Computed values

We ran r²SCAN on Ca3VO6 in #36 and found that its frequency of the lowest-lying optic mode at the zone centre is 103 1/cm.
When LaAg3S3 in R-3 is calculated with strained cells' levels (r2SCAN, without spin-orbit coupling), the deformation potential constant for holes is 1.7 eV.
We ran r2SCAN+rVV10 on Ag5SbS4 in #9 and found that its magnetic moment per atom is 0.00 μ_B/atom.
When Mg2GeO4 in #227 (temperature: 300) is calculated with Boltzmann equation in the hybrid HSE06, the direction-averaged lattice thermal conductivity κ_lat at 300 K from the HSE06 phonon BTE is 31.18 W m-1 K-1, the LTC in the most thermally resistive direction at 300 K from the phonon Boltzmann equation at the HSE06 level is 31.18 W m-1 K-1, the anisotropy factor κ_lat(max)/κ_lat(min) at T = 300 K from the BTE with the HSE06 hybrid functional is 1.00, the HSE06-BTE average phonon linewidth normalized by frequency at 300 K is 0.87 % and the κ_C/(κ_P + κ_C) at 300 K (phonon BTE, HSE06) is 2.25 %.
We ran r²SCAN on ScCo2Sn2 in #59 and found that its G is 59 GPa and its elastic modulus (E) is 147 GPa.
When Sr3P2O2S6 in #164 is calculated with HSE06, the calculated smallest direct gap is 2.87 eV, the calculated density is 3.08 g/cm³ and the signed distance to the hull of all other phases (positive above) is 55 meV/atom.
When MgNi6ZnN2 in #225 is calculated with r²SCAN, the superconducting gap variation across the Fermi surface (r2SCAN, SOC-corrected where applicable) is 89 %, the clean-limit London penetration depth (r2SCAN, with any spin-orbit correction) is 81 nm, the intrinsic coherence length ξ_0 (r²SCAN, SOC-corrected where applicable) is 17 nm, the λ × mean-squared phonon energy from r2SCAN (SOC correction included, if any) is 475 meV² and the logarithmic moment ω_log of the Eliashberg spectral function at the r2SCAN level, after any spin-orbit correction is 13.8 meV.
When CoFe3(PO4)4 in #6 is calculated with r2SCAN+U, the largest atom-resolved magnetic moment is 3.98 μ_B, the magnetization is 0.04 T and the magnetic energy difference ΔE = E_other − E_FM (lowest-energy other order) is -51 meV per magnetic atom.
In experiments on LaTiO3 (Pnma), the volume is 12.52 Å³/atom (diffraction). We ran r²SCAN on orthorhombic LaTiO3 in Pnma and found that its cell volume per atom is 12.4 A^3/atom.
We ran HSE06 on Ga2SnO4 in #40 and found that its magnetic moment per atom is 0.00 μ_B/atom.
When YHf3Ir2 in Fmm2 is calculated with r²SCAN, the bulk modulus B_0 is 139 GPa.
We ran Boltzmann equation in r2SCAN+U on CrNbO4 in C2/m and found that its wave-like tunneling fraction of the lattice thermal conductivity at 300 K from the Boltzmann transport equation with r2SCAN+U is 1.46 % and its mean phonon Γ/ω at 300 K (r2SCAN+U BTE) is 0.93 %.